Computed values

Formula	Symmetry	System	Functional	Remark	Computed bandgap energy [eV]	experiment
Cs2RhClBr5	I4mm	-	HSE06	doubtful	0.67	-
Zr3Pt4As4	I-42m	on the lattice of Zr3Pt4Sb4	HISS	-	0.93	-
ordered Mg₀.₆Zn₀.₄	P3̄m1	-	r2SCAN	-	0.00	-
Ag₂CdSiTe₄	I4̄2m	using the Ag₂ZnSiTe₄ cell parameters	PBE0	-	1.84	-
1T-chromium disulfide	-	-	rVV10	-	0.00	-
MgSnZn₂Te₄	I4̄	using the CdSnZn₂Te₄ cell parameters	r²SCAN+rVV10+SOC	-	0.78	-
CdI2-type silicon disulfide	-	uniaxially strained by -1% along [112̄0]	LDA	-	1.15	-
HfZrMo₂Ge₂	I4mm	-	HSE06	-	0.00	-
β-zirconium monosilicide	Cmcm	(010) biaxial strain, ε = +2%	PBEsol	-	0.00	unstrained ZrSi (B27, Pnma): band gap = 0 eV (metallic, no gap)
PbNb2O6	C2/m	-	HSE06	-	3.71	-
Hf₂Nb₂NiPd	P4mm	-	HISS	-	0.00	-
HfSn₂Te₆	P3̄m1	biaxially strained by +2% in the (0001) plane, cell otherwise fixed	LDA	-	0.00	-
ordered ZnGa₀.₅Al₀.₅	C2/m	external pressure of 16 GPa	HSE06	-	0.00	-
Ag	Fm-3m	-	WC	-	0.00	band gap = 0 eV (a metal, no gap)
Mg₄PdSn	I422	-	HSE06	-	0.00	-
InAlAsSb	Pmm2	at 2 GPa	HSE06	-	0.95	-
AgScAu₂Si₂	Amm2	-	HSE03	-	0.00	-
AlBN₂	Pmn2₁	external pressure of 4 GPa	DD-RSH-CAM	-	6.52	-
CsInTe	P3m1	-	HSE06	-	1.50	-
MgSiN₂ (magnesium silicon nitride)	Cm	-	BEEF-vdW	-	2.69	MgSiN2 (Pna21): band gap = 5.6 eV (X-ray emission and absorption)
Co₄N (tetracobalt nitride)	Pm3̄m	(111) biaxial strain, ε = -1.5%	TASK	-	0.00	-
MgZnO2	P4/nmm	+3% uniaxial strain along [100]	revM11	-	9.85	MgZnO2 (alloy, P63mc): band gap = 4.5 eV (film)
Nb2O5	C2/m	+1% uniaxial strain along [001]	HSE12s	-	4.26	unstrained Nb2O5 (amorphous): band gap = 3.4 eV
GeSb₂Se₄	R3̄m	-	HISS+SOC	-	0.45	-
Sr₂Ca₄TeSe₅	C2	-	r²SCAN+D3(BJ)	-	2.37	-
Na2TiO3	C2/c	-	DD-RSH-CAM	-	7.80	-
ZrTaSi	P6̄2m	-	HSE12s	-	0.00	-
BaS3	Aea2	+1.2% uniaxial strain along [010]	OFR2	-	1.20	BaS3 (P-421m): band gap = 2.6 eV (film, 295 K, optical transmission)
La4Zn4AsP3	Imm2	-	HSE06	-	0.00	-
Sc₃CoAl₃Ge₂	P6̄2m	-	HSE06	-	0.00	-
K₃Hf₂ZrTe₆	Cm	-	PBEsol	doubtful: it relaxed to a cell whose proportions differ from the given one's by over 8%	0.00	-
RbKAuP	Ama2	-	DD-r²SCANH+SOC	-	1.87	-